Within r2SCAN, cristobalite-like BPO4 (external pressure of 12 GPa) (remark: without LO-TO splitting) is found to have a highest phonon wavenumber at q = 0 (without LO–TO splitting) of 1117 cm^-1. CrCdAlF6 in P312 (cell parameters taken from CrCdInF6) was studied in HSE06 (remark: without LO-TO splitting), where its highest phonon wavenumber at q = 0 (without LO–TO splitting) equals 499 cm^-1. Ta3Cu in Cmmm was studied in PBEsol (remark: without LO-TO splitting), where its highest phonon wavenumber at q = 0 (without LO–TO splitting) equals 214 cm^-1. ordered HfS0.6SeTe0.4 in P3m1 ((0001) in-plane biaxial strain of +4.5%) was studied in r2SCAN+D3(BJ) (remark: without LO-TO splitting), where its highest phonon wavenumber at q = 0 (without LO–TO splitting) equals 285 cm^-1. CsInCdBr6 in P312 was studied in PBEsol (remark: without LO-TO splitting), where its highest phonon wavenumber at q = 0 (without LO–TO splitting) equals 186 cm^-1. LaAuIn2Si in Imm2 was studied in r2SCAN (remark: without LO-TO splitting), where its highest phonon wavenumber at q = 0 (without LO–TO splitting) equals 323 cm^-1. Ir3PtSn8 in Pm-3m was studied in SevenNet-l3i5 (machine-learned potential) (remark: without LO-TO splitting), where its highest phonon wavenumber at q = 0 (without LO–TO splitting) equals 131 cm^-1. ZnAlBO4 in I-4 ((001) in-plane biaxial strain of -0.8%) was studied in PBEsol (remark: without LO-TO splitting), where its highest phonon wavenumber at q = 0 (without LO–TO splitting) equals 937 cm^-1. ordered Na0.5Li0.5O in P63/mmc was studied in PBEsol (remark: without LO-TO splitting), where its highest phonon wavenumber at q = 0 (without LO–TO splitting) equals 876 cm^-1. Within BEEF-vdW, ZrCr2Mn in F-43m (remark: without LO-TO splitting) is found to have a highest phonon wavenumber at q = 0 (without LO–TO splitting) of 265 cm^-1. Within r2SCAN, Cs2K2ZnAs2 in R-3m (cell parameters taken from Cs2K2ZnSb2) (remark: without LO-TO splitting) is found to have a highest phonon wavenumber at q = 0 (without LO–TO splitting) of 292 cm^-1. Within MACE-MPA-0 (machine-learned potential), YSc5AlN7 in R3m (remark: without LO-TO splitting) is found to have a highest phonon wavenumber at q = 0 (without LO–TO splitting) of 651 cm^-1. Within r2SCAN, ScTlGeBr6 in P312 (remark: without LO-TO splitting) is found to have a highest phonon wavenumber at q = 0 (without LO–TO splitting) of 242 cm^-1. Within PET-MAD-S 1.6 (machine-learned potential), PbWF6 in P312 (remark: without LO-TO splitting) is found to have a highest phonon wavenumber at q = 0 (without LO–TO splitting) of 563 cm^-1. Ti2In in Cmcm was studied in HSE06 (remark: without LO-TO splitting), where its highest phonon wavenumber at q = 0 (without LO–TO splitting) equals 290 cm^-1. Within PBEsol, Mg6Pd2Zn in P-3m1 (remark: without LO-TO splitting) is found to have a highest phonon wavenumber at q = 0 (without LO–TO splitting) of 309 cm^-1. Ti6O in P-31m ((11-20) in-plane biaxial strain of -1%) was studied in PBEsol (remark: without LO-TO splitting), where its highest phonon wavenumber at q = 0 (without LO–TO splitting) equals 529 cm^-1. Within PBEsol, BaSrSb in P4/nmm (remark: without LO-TO splitting) is found to have a highest phonon wavenumber at q = 0 (without LO–TO splitting) of 134 cm^-1. Within PBEsol, InGa2P3 in I-4m2 (-2.4% biaxial strain in the (001) plane) (remark: without LO-TO splitting) is found to have a highest phonon wavenumber at q = 0 (without LO–TO splitting) of 371 cm^-1. ordered Ga1.5Al0.5NP in Cm (+1.5% axial strain in the [010] direction) was studied in PBEsol (remark: without LO-TO splitting), where its highest phonon wavenumber at q = 0 (without LO–TO splitting) equals 562 cm^-1. Within GFN1-xTB (tight binding), In6P3As2Sb in P-4m2 (remark: without LO-TO splitting) is found to have a highest phonon wavenumber at q = 0 (without LO–TO splitting) of 338 cm^-1. TaNbSi in Fmmm was studied in HSE06 (remark: without LO-TO splitting), where its highest phonon wavenumber at q = 0 (without LO–TO splitting) equals 432 cm^-1. NiAsSe in Pmn21 was studied in PBEsol (remark: without LO-TO splitting), where its highest phonon wavenumber at q = 0 (without LO–TO splitting) equals 265 cm^-1. Sc2S3 in C2/m was studied in PBEsol (remark: without LO-TO splitting), where its highest phonon wavenumber at q = 0 (without LO–TO splitting) equals 352 cm^-1. Within PET-OMat-S+D3(BJ) (machine-learned potential), InSb3SeTe5 in Pm (remark: without LO-TO splitting) is found to have a highest phonon wavenumber at q = 0 (without LO–TO splitting) of 170 cm^-1. Within rev-vdW-DF2, α-PbO (remark: without LO-TO splitting) is found to have a highest phonon wavenumber at q = 0 (without LO–TO splitting) of 396 cm^-1. Within MACE-MPA-0 (machine-learned potential), Nb4Rh4Bi3Sb in P-43m (remark: without LO-TO splitting) is found to have a highest phonon wavenumber at q = 0 (without LO–TO splitting) of 188 cm^-1. Experimentally, Sb (R-3m) has a highest zone-centre phonon of 150 cm⁻¹ (at room temperature, by Raman spectroscopy, on crystalline antimony of 99.999% purity). Within HSE06, rhombohedral Sb in R-3m (+0.5% biaxial strain in the (11-20) plane) (remark: without LO-TO splitting) is found to have a highest phonon wavenumber at q = 0 (without LO–TO splitting) of 168 cm^-1. Within B3LYP+SOC, RbAlPH in P63mc (-1.5% biaxial strain in the (0001) plane) (remark: without LO-TO splitting) is found to have a highest phonon wavenumber at q = 0 (without LO–TO splitting) of 1681 cm^-1. Within PBEsol, TiRuNiAl in F-43m (cell parameters taken from HfRuNiAl) (remark: without LO-TO splitting) is found to have a highest phonon wavenumber at q = 0 (without LO–TO splitting) of 274 cm^-1. Within PET-OMAD-S (machine-learned potential), MgCu2In in Fm-3m (remark: without LO-TO splitting) is found to have a highest phonon wavenumber at q = 0 (without LO–TO splitting) of 246 cm^-1. Within PBEsol, TiPd2 in I4/mmm (+3% [100] uniaxial strain, lateral dimensions fixed) (remark: without LO-TO splitting) is found to have a highest phonon wavenumber at q = 0 (without LO–TO splitting) of 204 cm^-1.